compound	symmetry	case	theory	result	experiment
Sn2GeSi	P-6m2	Sb substituting for Si, 1 in 8	DFT (r2SCAN)	lattice parameter a 4.321 Å; unit-cell parameter c 14.13 Å; average bond length at the dopant site (4 nearest neighbors) 2.779 Å; lattice volume change on a per-atom basis 2.132 %	-
Cs2IrF2Br4	C2/m	Bi substituting for Ir, 1 in 4	DFT (r2SCAN)	lattice parameter a 12.88 Å; b 7.537 Å; unit-cell parameter c 7.627 Å; average bond length at the dopant site (2 nearest neighbors) 2.212 Å; lattice volume change on a per-atom basis 2.285 %	-
monoclinic Pb₂SeTe	C2/m, no. 12	-	hybrid DFT (HSE06)	lattice parameter a 7.761 Å; b 13.50 Å; unit-cell parameter c 7.766 Å; density ρ 8.063 g/cc; average distance from each atom to its closest neighbor 3.103 Å; cell angle beta (conventional cell) 109.4 deg	-
hexagonal Ni₂Ge	P6₃/mmc, no. 194	-	DFT-PBEsol	lattice parameter a 3.973 Å; unit-cell parameter c 5.012 Å	a = 3.95, c = 5.04 Å (NiAs type, composition may deviate from nominal)
rock-salt TaC	-	Y_Ta defect, substituted fraction x = 1/16	DFT (r2SCAN)	lattice parameter a 4.492 Å; average bond length at the dopant site (6 nearest neighbors) 2.327 Å; lattice volume change on a per-atom basis 2.009 %	-
rhombohedral Co₃Ni₂Cu₃	R3m, no. 160	Mn_Co defect (next to 9 Co and 3 Cu), 8.33% Mn-doped	DFT-PBEsol	lattice parameter a 2.465 Å; unit-cell parameter c 48.99 Å; average bond length at the dopant site (12 nearest neighbors) 2.482 Å; lattice volume change on a per-atom basis 0.313 %	-
Ag2NiGaF8	Cmmm	-	DFT (r2SCAN)	lattice parameter a 7.116 Å; b 7.457 Å; unit-cell parameter c 6.107 Å	-
BaTi4O6	P4/mmm	Mn substituting for Ti (4-fold site), 1 in 12	DFT (r2SCAN)	lattice parameter a 4.001 Å; unit-cell parameter c 8.177 Å; average bond length at the dopant site (4 nearest neighbors) 1.955 Å; lattice volume change on a per-atom basis -1.069 %	-
Mg2SSe	Pmmn	-	DFT (r2SCAN)	lattice parameter a 3.763 Å; b 5.337 Å; unit-cell parameter c 7.543 Å; density ρ 3.500 g/cc; average distance from each atom to its closest neighbor 2.620 Å; minimum interatomic distance 2.595 Å	-
tetragonal MgLaCu₂Al	I-4m2, no. 119	-	DFT (r2SCAN)	lattice parameter a 4.182 Å; unit-cell parameter c 11.31 Å; density ρ 5.326 g/cc; average distance from each atom to its closest neighbor 2.692 Å; minimum interatomic distance 2.506 Å	-
monoclinic CaPS₃	P2₁/c, no. 14	Sb_S defect (site 2 of 3), substituted fraction x = 1/24	hybrid DFT (HSE06)	lattice parameter a 6.628 Å; b 7.310 Å; unit-cell parameter c 11.34 Å; average nearest-neighbor distance at the doped site 2.476 Å; lattice volume change on a per-atom basis 2.169 %	-
beta-Y₂Si₂O₇	-	-	DFT (r2SCAN)	lattice parameter a 6.882 Å; b 8.994 Å; unit-cell parameter c 4.736 Å; density ρ 4.004 g/cc; average distance from each atom to its closest neighbor 1.741 Å; cell angle beta (conventional cell) 101.8 deg	a = 6.873, b = 8.97, c = 4.718 Å (298 K, on the paper's own axes), density = 4.05 g/cm³ (keiviite, monoclinic, thortveitite group)
tetragonal BaSrGa₂Al₂	P4mm, no. 99	Ge_Ga defect (site 1 of 2), substituted fraction x = 1/8	DFT (r2SCAN)	lattice parameter a 4.460 Å; average bond length at the dopant site (4 nearest neighbors) 2.736 Å; lattice volume change on a per-atom basis -0.251 %	-
rhombohedral Lu₃ScO₆	R-3, no. 148	-	DFT (r2SCAN)	lattice parameter a 9.297 Å; unit-cell parameter c 10.82 Å	-
tetragonal Zr₄NbC₅	I4/mmm, no. 139	-	DFT (r2SCAN)	lattice parameter a 3.299 Å; unit-cell parameter c 23.28 Å	-
monoclinic Pd₂P₂O₇	C2/c, no. 15	Ga_Pd defect (site 2 of 2), substituted fraction x = 1/8	hybrid DFT (HSE06)	lattice parameter a 13.07 Å; b 5.375 Å; unit-cell parameter c 8.211 Å; average bond length at the dopant site (4 nearest neighbors) 1.922 Å; lattice volume change on a per-atom basis -0.280 %	-
orthorhombic Cd₆S₅Se	C222, no. 21	-	DFT (r2SCAN)	lattice parameter a 5.923 Å; b 17.74 Å; unit-cell parameter c 5.922 Å	-
Hf2TaS4Te2	P3m1	-	rVV10	lattice parameter a 3.675 Å; unit-cell parameter c 18.74 Å	-
tetragonal ScZr₄N₄	I4/m, no. 87	P_N defect, substituted fraction x = 1/16	DFT (r2SCAN)	lattice parameter a 7.332 Å; unit-cell parameter c 4.620 Å; average bond length at the dopant site (6 nearest neighbors) 2.444 Å; lattice volume change on a per-atom basis 2.935 %	-
monoclinic LiH₃Se₂O₆	Pc, no. 7	-	hybrid DFT (HSE06)	lattice parameter a 5.489 Å; b 8.475 Å; unit-cell parameter c 7.119 Å	-
ZrS2	Cmc21	-	r²SCAN+D3(BJ)	lattice parameter a 3.675 Å; b 6.362 Å; unit-cell parameter c 11.81 Å; density ρ 3.737 g/cc; average distance from each atom to its closest neighbor 2.563 Å; average distance between S and its 3 nearest neighbours 2.563 Å	ZrS2 (C6 (CdI2 type), P-3m1): density = 3.87 g/cm³ (298 K)
MgY2Al	P4/mmm	-	DFT (r2SCAN)	lattice parameter a 5.205 Å; unit-cell parameter c 3.717 Å	-
monoclinic Ag₂In₂SeTe₃	C2, no. 5	I_Te defect (site 1 of 2), substituted fraction x = 1/12	DFT (r2SCAN)	lattice parameter a 14.16 Å; b 6.465 Å; unit-cell parameter c 6.444 Å; average bond length at the dopant site (4 nearest neighbors) 3.064 Å; lattice volume change on a per-atom basis 1.688 %	-
tetragonal Sr₂TiPd₃As₄	P-4m2, no. 115	Ba_Sr defect, 10% Ba-doped	DFT (r2SCAN)	lattice parameter a 4.384 Å; unit-cell parameter c 10.59 Å; average bond length at the dopant site (17 nearest neighbors) 3.447 Å; lattice volume change on a per-atom basis 0.640 %	-